DFT results

crystal & symmetry & system & functional & remark & result & experiment \\
\hline
intermetallic RhPt$_{3}$ & I4/mmm, #139 & (100) surface plane, 7.8 Å film & WC & - & density of states N(E) averaged over approximately E$_{F}$ ± 0.2 eV 1.738 states/eV per atom & - \\
BaScAuSe$_{3}$ (barium scandium gold selenide) & P2$_{1}$/m, #11 & (010) surface plane, 8.1 Å film & DFT-PBEsol & - & E$_{vac}$ − E$_{VBM}$ 4.9 eV & - \\
intermetallic Cr$_{9}$Ru$_{4}$ & R$\bar{3}$m, #166 & substitutional Mn on the Ru site (16-fold site), 1 in 16 & r²SCAN+rVV10 & doubtful & density of states N(E) averaged over approximately E$_{F}$ ± 0.4 eV 0.995 states/eV per atom; degree of spin polarisation around E$_{F}$ -4.41 %; net spin magnetization integrated over the cell 2.684 Bohr magnetons; largest single-site spin moment (m$_{max}$) 3.553 Bohr magnetons & - \\
Zr$_{2}$WMoC$_{4}$ (zirconium tungsten molybdenum carbide) & P2/m, #10 & neutral Mo vacancy, 32-atom cell, from the pure elements & rev-vdW-DF2 & doubtful: it includes the strain energy of another functional's geometry & defect formation energy 4.5 eV & - \\
Sr4BiTe2Br & I4/mmm & - & DFT-PBEsol & - & Debye temperature from elastic constants 192.9 K & - \\
intermetallic Nb$_{3}$IrPt$_{2}$ & P4/mmm, #123 & - & HISS & - & calculated E$_{g}$ 0.0 eV & - \\
intermetallic Pd$_{6}$Ag$_{5}$Bi & Cmmm, #65 & (010) surface plane, 12.5 Å film & optB88-vdW & doubtful: it includes the strain energy of another functional's geometry & surface energy per unit area 1.3 J/m^2 & - \\
MgCdZnS$_{3}$ (magnesium cadmium zinc sulfide) & Imm2, #44 & (010) surface plane, 7.9 Å film & DFT (r2SCAN) & - & surface energy per unit area 0.5 J/m^2 & - \\
LuYO$_{4}$ (lutetium yttrium oxide) & Cm, #8 & (010) surface plane, 7.3 Å film & r²SCAN+D3(BJ)-ATM & - & surface energy per unit area 1.7 J/m^2 & - \\
intermetallic RuSn$_{2}$ & I4/mcm, #140 & substitutional Zn on the Sn site, 1 in 16 & hybrid DFT (HSE06) & - & density of states N(E) averaged over approximately E$_{F}$ ± 0.4 eV 0.445 states/eV per atom & - \\
MgGaAlSe$_{2}$TeS & P1, #1 & - & revM06 & - & volume 26 Å³ per atom & - \\
orthorhombic nickel germanide & Pnma, #62 & - & DFT (r2SCAN) & - & volume 13 Å³ per atom & volume 13.40 Å³/atom (diffraction) \\
breyite (calcium metasilicate) & P$\bar{1}$, #2 & substitutional Ta on the Ca site (site 2 of 3), 1 in 6 & hybrid DFT (HSE06) & - & calculated widest gap in the density of states around E$_{F}$ 4.404 eV; calculated energy gap between occupied and unoccupied states 1.482 eV; net spin magnetization integrated over the cell 3 Bohr magnetons; largest single-site spin moment (m$_{max}$) 1.847 Bohr magnetons & - \\
MnCu$_{3}$Te$_{4}$ (manganese copper telluride) & P$\bar{4}$3m, #215 & - & DFT (LDA) & - & density of states N(E) averaged over approximately E$_{F}$ ± 0.4 eV 0.565 states/eV per atom; degree of spin polarisation around E$_{F}$ 31.42 %; largest single-site spin moment (m$_{max}$) 2.715 Bohr magnetons & - \\
intermetallic Fe$_{5}$Ni$_{4}$ & I4/mmm, #139 & - & MS1 & - & density of states N(E) averaged over approximately E$_{F}$ ± 0.4 eV 0.688 states/eV per atom; degree of spin polarisation around E$_{F}$ -55.84 %; largest single-site spin moment (m$_{max}$) 2.905 Bohr magnetons & - \\
BaAg$_{2}$CuF$_{8}$ (barium silver copper fluoride) & I$\bar{4}$, #82 & neutral Cu self-interstitial, 24-atom cell & DFT (LDA) & - & density of states N(E) averaged over approximately E$_{F}$ ± 0.4 eV 0.553 states/eV per atom; net spin magnetization integrated over the cell 0.000 Bohr magnetons; largest single-site spin moment (m$_{max}$) 0.001 Bohr magnetons & - \\
intermetallic RhPd$_{8}$ & I4/mmm, #139 & (110) surface plane, 5.8 Å film & r²SCAN+SOC & - & work function φ 5.1 eV & - \\
FrRb3Te2 & P-4m2 & I substituting for Te, 1 in 8 & DFT-PBEsol & doubtful & net spin magnetization integrated over the cell 0.250 Bohr magnetons; largest single-site spin moment (m$_{max}$) 0.009 Bohr magnetons & - \\
K$_{3}$Ag$_{2}$AuAs$_{2}$ (potassium silver gold arsenide) & C2/m, #12 & - & PBEsol+D3 & - & electron effective mass 0.17 m_0 & - \\
MgHgTe$_{2}$ (magnesium mercury telluride) & P3m1, #156 & (11$\bar{2}$0) surface plane, 9.2 Å film & DFT-PBEsol & - & surface energy per unit area 0.2 J/m^2 & - \\
Ti$_{3}$GaO (titanium gallium oxide) & Cmcm, #63 & (110) surface plane, 11.8 Å film & DFT-PBEsol & - & surface energy per unit area 2.3 J/m^2 & - \\
Ti$_{4}$SnN$_{2}$O & P$\bar{6}$m2, #187 & (11$\bar{2}$0) surface plane, 4.6 Å film & hybrid DFT (HSE06) & - & calculated E$_{g}$ 0.0 eV & - \\
Sc2Ag2CrW3O16 & P-4m2 & - & hybrid DFT (HSE06) & doubtful: the cell and its end members may not have kept one structure & ΔE$_{mix}$ vs. I$\bar{4}$m2 ScAgCr$_{2}$O$_{8}$ and I$\bar{4}$m2 ScAgW$_{2}$O$_{8}$ -21.09 meV per atom & - \\
Sn$_{2}$Se$_{3}$ (tin sesquiselenide) & Pnma, #62 & (010) surface plane, 6.0 Å film & HSE03 & doubtful: the cells may differ in a second way, such as a distortion that only some of them made, so their differences needn't come from the stated change & calculated smallest direct gap 1.891 eV & - \\